Calculated properties

Task: estimate the SCAN+rVV10 result for MgZn₆Se₅Te₂ (R3m) (remark: doubtful: it includes the strain energy of another functional's geometry).
Answer: formation energy -0.71 eV/atom

Task: estimate the vdW-DF-cx result for Al₄GaN₄As (I4̄m2) (remark: doubtful).
Answer: density of states within about 0.2 eV of the Fermi level 0.112 states/eV per atom

Task: estimate the DFT (LDA) result for HfRuGe (Ima2).
Answer: density of states within about 0.4 eV of the Fermi level 0.393 states/eV per atom

Q: What does DFT (r2SCAN) give for PtCu₄In (P6̄m2) (on the lattice of PtNi4In)?
A: The calculated band gap is 0.00 eV.

Q: What does hybrid DFT (HSE06) give for Sc₄GaC₂Sb (P6̄m2)?
A: The elastic constant C33 is 216.1 GPa, the elastic constant C44 is 62.22 GPa, the Poisson's ratio (Hill average) is 0.220, the longitudinal speed of sound in a polycrystal is 6.489 km/s, the transverse speed of sound in a polycrystal is 3.890 km/s and the elastic Debye temperature is 493.0 K.

Task: estimate the PET-OMat-S (machine-learned potential) result for Co₃CuNi₄ (Cm).
Answer: lowest optical phonon at the zone centre (negative if imaginary) 93.74 cm⁻¹

Q: What does DFT-PBEsol give for Ir2NiCuAl6 (Amm2) (at 10 GPa)?
A: The calculated band gap is 0.00 eV.

Task: estimate the PBEsol+SOC result for Co3Pt2 (P-3m1).
Answer: net magnetic moment 1.08 μB/atom

Task: estimate the SevenNet-l3i5 (machine-learned potential) result for Ni6IrPt (P4/mmm).
Answer: lowest optical phonon at the zone centre (negative if imaginary) 91.97 cm⁻¹

Task: estimate the PET-OMAD-S (machine-learned potential) result for CaIrO3-type MgGeO₃ (+0.5% biaxial strain in the (001) plane).
Answer: volume 9.2 Å³/atom
When unstrained MgGeO3 (C2/c) is measured, the volume is 10.88 Å³/atom (293 K, diffraction).

Q: What does rev-vdW-DF2 give for In₂B₄PSb₅ (P3m1) (+0.75% biaxial strain in the (0001) plane)?
A: The density of states within about 0.4 eV of the Fermi level is 0.347 states/eV per atom and the mean in-plane stress, positive in tension is 1.149 GPa.

Task: estimate the DFT-PBEsol result for Sr₂V₂O₇ (C2/m).
Answer: volume 16.3 Å³/atom
As measured, Sr2V2O7 (P41) has a volume of 14.50 Å³/atom (diffraction).

Q: What does DFT (r2SCAN) give for Sr₄CuO₅ (I4/m)?
A: The net magnetic moment is 0.10 μB/atom.

Q: What does PET-OMat-S (machine-learned potential) give for Fe₂Co₅Ni₂Si (P4/mmm)?
A: The shear modulus (Hill average) is 76.12 GPa, the Young's modulus (Hill average) is 201.4 GPa, the elastic constant C11 is 302.7 GPa, the elastic constant C12 is 96.00 GPa, the elastic constant C13 is 167.9 GPa and the elastic constant C33 is 238.2 GPa.

Task: estimate the rigid-ion Morse (force field) result for BaAl₂SnO₆ (P4/mmm).
Answer: volume 10.7 Å³/atom

Q: What does DFT (LDA) give for Cs₄HfO₄ (C2/m)?
A: The calculated smallest direct gap is 0.504 eV.

Task: estimate the r2SCAN+D3(BJ) result for C₂₆H₁₀N₄ (P1̄) (at 2 GPa) (remark: doubtful: two programs disagree under rVV10).
Answer: lattice constant c 11.61 Å and change in volume -11.66 %

Task: estimate the DFT-PBEsol result for Co3Pd2Ni3 (P3m1).
Answer: lattice constant a 2.567 Å, lattice constant c 16.34 Å, density 10.07 g/cm³ and mean distance to the nearest neighbour 2.454 Å

Task: estimate the HSE12s result for Hf₄Fe₄Cu₂Rh₂AlIn₃ (Fmm2) (-1% biaxial strain in the (001) plane).
Answer: density of states within about 0.4 eV of the Fermi level 0.245 states/eV per atom, spin polarisation near the Fermi level 11.68 % and largest spin moment on one atom 2.896 μB

Task: estimate the hybrid DFT (HSE06) result for ZrGeO₄ (P4/nbm) (+1% biaxial strain in the (001) plane) (remark: doubtful).
Answer: hole mass (harmonic mean over directions) 2.297 m_e

Task: estimate the DFT (r2SCAN) result for MoMnRuZn (F4̄3m).
Answer: density of states within about 0.2 eV of the Fermi level 0.854 states/eV per atom, mean Fermi velocity 2.905 10⁵ m/s, spin polarisation near the Fermi level 24.09 % and largest spin moment on one atom 3.644 μB

Q: What does PBEsol+DMFT give for V₂Se₃ (P3̄1c)?
A: The largest lasting moment of a d shell in the paramagnet is 2.076 μB and the largest instantaneous moment of a d shell is 2.500 μB.

Q: What does PBEsol+DMFT give for ordered NiS₀.₅Se₀.₅ (P4̄m2)?
A: The largest lasting moment of a d shell in the paramagnet is 0.225 μB, the largest instantaneous moment of a d shell is 1.014 μB and the mass enhancement of the quasiparticles is 1.689.

Task: estimate the DFT (r2SCAN) result for RhIn₃ (P4₂/mnm) (+1.5% biaxial strain in the (110) plane).
Answer: volume 22.7 Å³/atom